First-principles data

r²SCAN predicts that Br4 Cl2 Hf1 Na2 [C2/m, No. 12] (remark: doubtful: two programs disagree under PBEsol) has a cell volume per atom of 30.5 Å³/atom.
r2SCAN+D3(BJ)-ATM gives As1 Br1 Se1 [P21/m, No. 11] a cell volume per atom of 26.9 Å³/atom.
CHGNet 0.3.0 (machine-learned potential) gives Cs2 F6 Na1 Rh1 [Fm-3m, No. 225] (biaxial ε_∥ = +1.5%, (001) plane) a cell volume per atom of 17.8 Å³/atom.
LDA gives Ga3 In2 N5 [I-4m2, No. 119] a cell volume per atom of 12.6 Å³/atom.
r²SCAN predicts that Al2 As1 In2 P3 [R3m, No. 160] has a cell volume per atom of 23.6 Å³/atom.
r²SCAN predicts that Ga3 Hf2 Ir3 Mg3 Ti1 [Imm2, No. 44] (biaxial ε_∥ = +2.4%, (001) plane) has a cell volume per atom of 16.0 Å³/atom.
PBEsol predicts that Zr6Zn2AlIn3 [I4mm] has a cell volume per atom of 19.7 Å³/atom.
As measured, Ca2Nb2O7 (Pna21) has a volume of 12.73 Å³/atom (293 K, diffraction). HSE06 gives calcium pyroniobate [Cmc21, No. 36] a cell volume per atom of 13.0 Å³/atom.